First-principles data

* Sn$_3$FeV$_{12}$ in #47: r²SCAN saturation magnetization 0.072 T, spin polarisation P(E$_F$) -18 %
* RaTc2P2 in I4/mmm: r²SCAN saturation magnetization 0.073 T, spin polarisation P(E$_F$) -14 %
* PtNi in #141: r²SCAN saturation magnetization 0.56 T, spin polarisation P(E$_F$) -68 % [observed: Ni0.5Pt0.5 (alloy, Fm-3m): saturation moment per atom = 0.22 μB (average moment per atom)]
* HfAl$_2$Sr$_3$O$_9$ in #164: r²SCAN saturation magnetization 0.13 T, spin polarisation P(E$_F$) -88 %
* Mn$_6$V$_5$Ta in #65: r²SCAN saturation magnetization 0.14 T, spin polarisation P(E$_F$) 17 %
* Zn$_9$Fe$_4$Ti$_{11}$ in #65: r²SCAN saturation magnetization 0.15 T, spin polarisation P(E$_F$) -11 %
* Cr$_2$YO$_6$ in #162: r2SCAN+U saturation magnetization 0.34 T, spin polarisation P(E$_F$) 100 %
* UEuO$_4$ in #166: r²SCAN saturation magnetization 1.03 T, spin polarisation P(E$_F$) 100 %
* PuSbCl$_6$ in #148: r2SCAN+rVV10 saturation magnetization 0.26 T
* SnAuPd$_{14}$ in #38: r²SCAN saturation magnetization 0.14 T, spin polarisation P(E$_F$) -56 %
* Co$_5$Zr$_4$Hf in #123: r²SCAN saturation magnetization 0.35 T, spin polarisation P(E$_F$) 56 %
* Fe8Al in I4/mmm: r²SCAN saturation magnetization 2.24 T, spin polarisation P(E$_F$) -47 %
* Sc5Au in C2/m: r²SCAN saturation magnetization 0.15 T, spin polarisation P(E$_F$) 33 %
* Co$_4$TiZr in #216: r²SCAN saturation magnetization 0.60 T, spin polarisation P(E$_F$) 8 %
* WPd12Sn3 in P4/mmm: r²SCAN saturation magnetization 0.041 T, spin polarisation P(E$_F$) 39 %
* CrBi$_2$Se$_4$ in #12: r2SCAN+rVV10 saturation magnetization 0.26 T, spin polarisation P(E$_F$) 100 %